Calculated properties

Calculations on rhombohedral BTO [No. 160] (uniaxial [0001] strain of -4.5%, laterally clamped) with PW91 yield a theoretical E_g (direct) of 2.504 eV. In the lab, unstrained BaTiO3 (tetragonal, P4mm) shows a smallest direct gap of 3.13 eV (single crystal, 298 K, from k^2 extrapolation, optical absorption edge).

Calculations on wurtzite InSb [P63mc] (+1% biaxial strain in the (0001) plane) with LDA yield a volume per atom of 34.2 Å³ per atom. Experimentally, unstrained InSb (F-43m) has a volume of 34.12 Å³/atom (diffraction).

Calculations on HfO8Ti2W [No. 47] with PBEsol yield a unit-cell parameter a of 3.015 Å, a unit cell dimension b of 6.599 Å, a c-axis length of 6.736 Å, a mass density of 7.263 g cm⁻³ and a mean NN distance of 1.981 Å.

Calculations on BiNaO2 [No. 15] with r2SCAN yield a theoretical band gap of 1.53 eV.

Calculations on HfSi (hafnium monosilicide) [No. 63] with PBE yield a mass density of 9.688 g cm⁻³, a mean NN distance of 2.720 Å, a unit-cell parameter a of 3.894 Å, a unit cell dimension b of 4.800 Å, a c-axis length of 7.577 Å and a shortest Hf–X distance (X any atom) of 2.720 Å. In experiments on HfSi (FeB type, Pnma), the density is 10.27 g/cm³.

Calculations on CuIn2LiTe4 [No. 82] with PET-OMAD-S (machine-learned potential) yield a volume per atom of 30.9 Å³ per atom.

With GFN1-xTB (tight binding), we obtain for Mo2S7SeW2 [No. 6] (-1.5% biaxial strain in (001), no Poisson relaxation) (remark: doubtful) an effective mass of electrons of 1.14 mₑ.

Calculations on 8H-zinc sulphide (under 8 GPa pressure) with LDA yield a harmonic average of the effective mass of holes over crystal directions of 0.410 mₑ. Measurements on ZnS (phase not stated) at ambient pressure find a hole mass of 0.59 m_e.

With SevenNet-0 (machine-learned potential), we obtain for Li2NbS6Ta [No. 146] an elastic constant C44 of 3.00 GPa and a Voigt-Reuss-Hill Poisson ratio ν_VRH of 0.256.

With PBEsol, we obtain for CsCl-type AuCd a mean NN distance of 2.876 Å, a unit-cell parameter a of 3.321 Å and an average of the 8 shortest interatomic distances from the Cd site of 2.876 Å. In the lab, AuCd (Pm-3m) shows a = 3.32 Å (diffraction).

Calculations on MoO6Re [No. 123] with PBEsol yield a unit-cell parameter a of 3.776 Å, a c-axis length of 7.562 Å, a mass density of 5.825 g cm⁻³, a mean NN distance of 1.879 Å, a shortest center-to-vertex distance in the Mo coordination polyhedron of 1.888 Å and a d_max from Mo to its first coordination shell of 1.917 Å.

With AM05, we obtain for SrCd2S3 [Cmmm] a density of states within about 0.2 eV of the Fermi energy of 0.132 states/eV per atom.

With PBEsol, we obtain for KLaO6Ru2 [No. 123] (remark: doubtful: it includes the strain energy of another functional's geometry) a heat of formation of -1.90 eV/atom.

Calculations on Sn5Si3 [P-43m] with PBEsol yield a Vickers hardness (empirical model) of 4.749 GPa, a polycrystalline longitudinal sound velocity of 4.453 km/s, a polycrystalline shear wave velocity of 2.532 km/s and a θ_D^el of 273.8 K.

Calculations on Zn6SeS2Te3 [P31m] (-1.6% biaxial strain in the (0001) plane) with PET-OMat-S (machine-learned potential) yield a volume per atom of 24.8 Å³ per atom.

With revPBE, we obtain for Fe2CoNiB2 [Fmm2] (+2.25% biaxial strain in the (001) plane) a density of states within about 0.2 eV of the Fermi energy of 0.934 states/eV per atom, a degree of spin polarisation around E_F of -41.63 % and a largest single-site spin moment (m_max) of 1.878 μ_B.

With SCAN, we obtain for B2 AlIr (under 5 GPa pressure) a density of states within about 0.2 eV of the Fermi energy of 0.203 states/eV per atom and a mean Fermi velocity ⟨v_F⟩ of 4.828 10⁵ m/s.

With PBE, we obtain for KO6ScSn2 [No. 25] a volume per atom of 14.1 Å³ per atom.

Calculations on MnNiP2 [P-3m1] with SevenNet-l3i5 (machine-learned potential) (remark: without LO-TO splitting) yield a highest Γ-point phonon frequency of 285 1/cm.

With r2SCAN, we obtain for a freestanding sheet of S2Se2VW (remark: doubtful) a work function of 5.86 eV.

Calculations on dhcp Al [P63/mmc] (+0.75% shear strain between [1-100] and [11-20]) with PBE (remark: without LO-TO splitting) yield a highest Γ-point phonon frequency of 314 1/cm.

With PET-OMAD-S (machine-learned potential), we obtain for CO4Sn [No. 82] (-2.4% biaxial strain parallel to (001)) a volume per atom of 12.3 Å³ per atom.

Calculations on MoO8Pb2W [No. 82] (uniaxial [110] strain of -3%, laterally clamped) with PBE yield an energy relative to the unstrained structure of 5.749 meV per atom and a σ (uniaxial, tension positive) of -4.107 GPa.

With vdW-DF-cx, we obtain for NbO8Ti3 [No. 10] (-1% biaxial strain parallel to (010)) a volume per atom of 10.6 Å³ per atom.

Calculations on AuCuIn [Cmcm] (+2% biaxial strain in the (001) plane) with PET-MAD-S 1.6 (machine-learned potential) yield a volume per atom of 17.4 Å³ per atom.

Calculations on Br4Cd3F2 [No. 139] (under 1.5 GPa pressure) with HSE06@PBE yield a theoretical E_g (direct) of 2.974 eV.

Calculations on ordered Ge0.5Si0.5C [No. 160] with BLYP yield a theoretical band gap of 1.74 eV.

With LDA, we obtain for CdPbS2 [No. 187] (at the lattice parameters of PbCdSe2) a theoretical band gap of 0.00 eV.

Calculations on a freestanding sheet of GeSe (germanium monoselenide) with PBE yield a theoretical E_g (direct) of 1.155 eV.

Calculations on CCdO [No. 24] with PBE yield a volume per atom of 17.8 Å³ per atom.

Calculations on half-Heusler LuNiBi [F-43m] with r2SCAN yield a theoretical band gap of 0.19 eV.

With PBE, we obtain for Bi2ZrWO8 [C2] (remark: doubtful) an effective mass of electrons of 0.84 mₑ.